We ran N12 on orthorhombic tridymite (silicon dioxide) (space group C2221) and found that its electron effective mass is 0.62 electron masses. When SiO2 (amorphous) is measured, the electron mass is 0.5 m_e (film, tunnelling effective mass, thermally grown thin oxide, Fowler-Nordheim tunnelling). When Ag4IrPtNi2Al8 (space group Fmm2) is calculated with MACE-MPA-0 (machine-learned potential) (remark: without LO-TO splitting), the highest zone-center phonon is 329 cm⁻¹. We ran r2SCAN-L on HfSiO4 (space group I41/amd) (+1% biaxial strain in the (001) plane) and found that its energy relative to the unstrained cell is 2.342 meV/atom and its mean in-plane stress, positive in tension is 3.992 GPa. When Sc2TaNbO8 (space group P2) is calculated with SevenNet-l3i5 (machine-learned potential) (remark: without LO-TO splitting), the highest zone-center phonon is 794 cm⁻¹. We ran GGA-PBEsol on cubic PbMgYTaO6 (space group F-43m) and found that its volume is 12 Å³ per atom. When rhombohedral SnZn4Se2Te3 (space group R3m) is calculated with PET-MAD-S 1.6 (machine-learned potential) (remark: doubtful: it relaxed to a cell whose proportions differ from the given one's by over 8%), the formation energy is -0.4 eV per atom. When trigonal Cd3SSe2 (space group P3m1) is calculated with HSE06, the computed band gap is 1.5 eV. When tetragonal Ta4RhIn (space group I422) is calculated with LDA, the formation energy is 0.1 eV per atom. When monoclinic ordered Sn1.5Si1.5N4 (space group C2) (+0.5% strain applied along the [001] axis) is calculated with HSE06, the longest distance from Si to its first shell of neighbours is 1.801 Å and the mean transverse strain is -0.188 %. When orthorhombic UGe2 (uranium digermanide) (space group Cmmm) is calculated with WC, the magnetic moment is 0.5 μB per atom. In the lab, it shows a saturation moment per atom of 0.4667 μB (orthorhombic, ferromagnetic). We ran OFR2 on tetragonal NpCuSbO (space group P4/nmm) and found that its density of states within about 0.2 eV of the Fermi level is 0.818 states/eV per atom, its spin polarisation near the Fermi level is 78.21 % and its largest spin moment on one atom is 3.370 μB. When hexagonal Ni8AgIn3 (space group P-6m2) is calculated with PET-OMat-S (machine-learned potential), the lowest optical phonon at the zone centre (negative if imaginary) is -72.77 cm⁻¹. When rhombohedral Ga2Al5P4As3 (space group R3m) (+1.5% equibiaxial strain in (10-10)) is calculated with HSE06, the computed band gap is 1.8 eV. We ran PET-MAD-S 1.6+D3(BJ) (machine-learned potential) on triclinic C48H20Cl4 (space group P-1) (at p = 2 GPa) and found that its lowest optical phonon at the zone centre (negative if imaginary) is 49.22 cm⁻¹. We ran HSE06 on orthorhombic ordered Sn0.2Si0.8 (space group Imm2) (in the GeSi4 lattice) and found that its computed smallest direct gap is 0.783 eV. We ran PET-OMAD-S (machine-learned potential) on monoclinic Sc2PdSi2 (space group C2/m) and found that its shear modulus (Hill average) is 58.00 GPa, its Young's modulus (Hill average) is 148.8 GPa, its Poisson's ratio (Hill average) is 0.283, its longitudinal speed of sound in a polycrystal is 6.210 km/s, its transverse speed of sound in a polycrystal is 3.418 km/s and its elastic Debye temperature is 442.1 K. We ran r²SCAN on hexagonal HfZrSbP (space group P-6m2) and found that its volume is 21 Å³ per atom. When trigonal TaW2S4Se2 (space group P3m1) is calculated with rev-vdW-DF2, the density of states within about 0.2 eV of the Fermi level is 0.321 states/eV per atom. We ran GGA-PBEsol on monoclinic Ge6Si5C3 (space group Cm) (+2% strain applied along the [001] axis) and found that its density of states within about 0.4 eV of the Fermi level is 0.114 states/eV per atom, its energy relative to the unstrained cell is 2.809 meV/atom and its uniaxial stress, positive in tension is 2.823 GPa. We ran SevenNet-l3i5 (machine-learned potential) on monoclinic CsAlS2 (space group C2/c) (remark: without LO-TO splitting) and found that its highest zone-center phonon is 488 cm⁻¹. When NiAgIn4 (space group P4/mmm) is calculated with GGA-PBEsol, the formation energy is -0.1 eV per atom. When monoclinic C3H5ClN2Se (space group P21/c) is calculated with HSE06+D3, the computed smallest direct gap is 5.176 eV. When monoclinic MgHg2STe2 (space group Cm) (at p = 0.5 GPa) is calculated with HSE06, the volume is 31 Å³ per atom. We ran r²SCAN on monoclinic Ti2CoAl5 (space group C2/m) and found that its bulk modulus is 125 GPa. When PdAuSb2 (space group P-3m1) (at 1 GPa) is calculated with HSE06, the density of states within about 0.2 eV of the Fermi level is 0.324 states/eV per atom and the mean Fermi velocity is 9.089 10⁵ m/s. When RuGaF6 (space group R-3) is calculated with SevenNet-l3i5 (machine-learned potential), the formation energy is -2.1 eV per atom. When rhombohedral Ga3AlBSb5 (space group R3m) is calculated with r²SCAN, the formation energy is 0.0 eV per atom. When Hf2Ti4AuSb (space group Pm) is calculated with PET-OMat-S (machine-learned potential), the shear modulus (Hill average) is 59.75 GPa, the Young's modulus (Hill average) is 153.7 GPa, the Poisson's ratio (Hill average) is 0.286, the longitudinal speed of sound in a polycrystal is 4.536 km/s, the transverse speed of sound in a polycrystal is 2.482 km/s and the elastic Debye temperature is 311.2 K. When imiterite (Ag2HgS2) (space group P21/c) is calculated with GGA-PBEsol, the shear modulus (Hill average) is 14.15 GPa, the Young's modulus (Hill average) is 39.64 GPa, the Poisson's ratio (Hill average) is 0.401, the longitudinal speed of sound in a polycrystal is 3.249 km/s and the transverse speed of sound in a polycrystal is 1.322 km/s. We ran HSE06 on orthorhombic MgZn3STe3 (space group Amm2) (+1% strain applied along the [100] axis) and found that its computed smallest direct gap is 1.429 eV, its hole mass (harmonic mean over directions) is 0.330 m_e, its energy relative to the unstrained cell is 0.419 meV/atom and its uniaxial stress, positive in tension is 0.550 GPa. When rhombohedral PbZrO3 (lead zirconium oxide) (space group R-3) (+1% strain applied along the [0001] axis) is calculated with r²SCAN, the electron effective mass is 0.97 electron masses. We ran GGA-PBEsol on triclinic Cu2HgSnS2Se2 (space group P1) (at p = 4 GPa) and found that its volume is 21 Å³ per atom.